First-principles data

Compound & Symmetry & System & Functional & Remark & Result & lab value \\
\hline
hexagonal BaHOI & P6$_3$mc & external pressure of 1.5 GPa & PET-OMat-S (machine-learned potential) & - & V/N 26.0 Å³/atom & - \\
orthorhombic yttrium palladium germanide (Y$_2$PdGe) & Amm2 & - & MACE-MPA-0 (machine-learned potential) & - & V/N 23.1 Å³/atom & - \\
LiMgPdSn-type CrFeCoGa & - & - & DFT (LDA) & - & N(E) within ~0.2 eV of E$_F$ 1.164 states/eV per atom; mean carrier speed at the Fermi energy 1.108 10⁵ m/s; spin polarization around the Fermi energy 93.27 %; largest atomic spin magnetic moment 1.202 Bohr magnetons & - \\
tetragonal K$_2$NaTiOF$_5$ & I4mm & - & hybrid DFT (HSE06) & - & calculated electronic band gap 6.14 eV & - \\
WGeSi & P-62m & on the lattice of RuGeSi & optB88-vdW & doubtful & N(E) within ~0.2 eV of E$_F$ 0.588 states/eV per atom & - \\
cubic calcium gold arsenide (Ca$_2$AuAs) & Fm$\bar{3}$m & - & DFT (PBEsol) & - & V/N 22.9 Å³/atom & - \\
zinc-blende CdS & F-43m & - & DFT (PBEsol) & - & orientation-averaged phonon thermal conductivity at 300 K 15.73 W/mK; isotopically pure lattice thermal conductivity κ$_{pure}$ at 300 K, averaged over x, y and z 16.63 W/mK & CdS (P63mc): thermal conductivity 0.2 W/(cm K) (300 K) \\
tetragonal intermetallic WAg$_2$Cu & I4/mmm & - & PET-OMat-S (machine-learned potential) & - & heat of formation 0.79 eV per atom & - \\
Ta2O5 & C2/m & +2% biaxial strain in the (100) plane & AM05 & - & V/N 18.5 Å³/atom & unstrained Ta2O5 (Pmmm): volume 12.73 Å³/atom (diffraction) \\
tetragonal intermetallic Ca$_2$PtIn & P4/mmm & - & hybrid DFT (HSE06) & doubtful: it relaxed to a cell whose proportions differ from the given one's by over 8% & Debye temperature Θ$_D$ from the average sound velocity 205.7 K & - \\
rhombohedral yttrium zirconium nitride (Y$_2$ZrN$_2$) & R$\bar{3}$m & - & DFT (LDA) & doubtful: it includes the strain energy of another functional's geometry & heat of formation -1.69 eV per atom & - \\
tetragonal lithium bismuth sulfide (Li$_3$BiS$_4$) & I$\bar{4}$2m & - & rev-vdW-DF2 & - & softest optical mode frequency at q = 0 (negative if unstable) 84.13 cm⁻¹ & - \\
tetragonal scandium zirconium vanadium antimonide (ScZrV$_2$Sb$_2$) & I4mm & - & hybrid DFT (HSE06) & without LO-TO splitting & top zone-centre optical mode 292 cm⁻¹ & - \\
triclinic BaB$_2$SiSe$_6$ & P1 & - & hybrid DFT (HSE06) & - & calculated electronic band gap 3.13 eV & - \\
tetragonal intermetallic ScAg$_2$Ga$_2$ & I4/mmm & lattice parameters set to YAg$_2$Ga$_2$ values & WC & - & N(E) within ~0.2 eV of E$_F$ 0.593 states/eV per atom & - \\
monoclinic RbLiI$_2$O$_6$ & Pm & - & DFT (PBEsol) & - & V/N 18.5 Å³/atom & - \\
orthorhombic intermetallic Y$_2$Ir$_2$Cu & Immm & - & hybrid DFT (HSE06) & - & heat of formation -0.74 eV per atom & - \\
orthorhombic magnesium aluminum oxide (MgAl$_2$O$_4$) & Imma & - & DFT (r2SCAN) & - & calculated electronic band gap 5.65 eV & - \\
trigonal gallium aluminum arsenide (Ga$_2$AlAs$_3$) & P3m1 & - & GFN1-xTB (tight binding) & - & V/N 23.2 Å³/atom & - \\
monoclinic Sn$_4$SiGe$_3$ & Cm & - & PET-OMAD-S (machine-learned potential) & - & V/N 28.1 Å³/atom & - \\
Ba₃AsBr₃ & Pm-3m & - & PET-OMat-S (machine-learned potential) & - & polycrystalline P-wave velocity 3.308 km s⁻¹; aggregate shear-wave velocity V$_S$ 1.932 km s⁻¹; Debye temperature Θ$_D$ from the average sound velocity 183.1 K & - \\
trigonal barium germanide (BaGe$_2$) & P$\bar{3}$m1 & - & DFT (PBEsol) & without LO-TO splitting & top zone-centre optical mode 213 cm⁻¹ & - \\
cubic intermetallic IrAgCuGa & F$\bar{4}$3m & lattice parameters set to IrPdCuGa values & hybrid DFT (HSE06) & - & calculated electronic band gap 0.00 eV & - \\
orthorhombic intermetallic TaMoCuPt & Pmmm & - & DFT (PBEsol) & without LO-TO splitting & top zone-centre optical mode 222 cm⁻¹ & - \\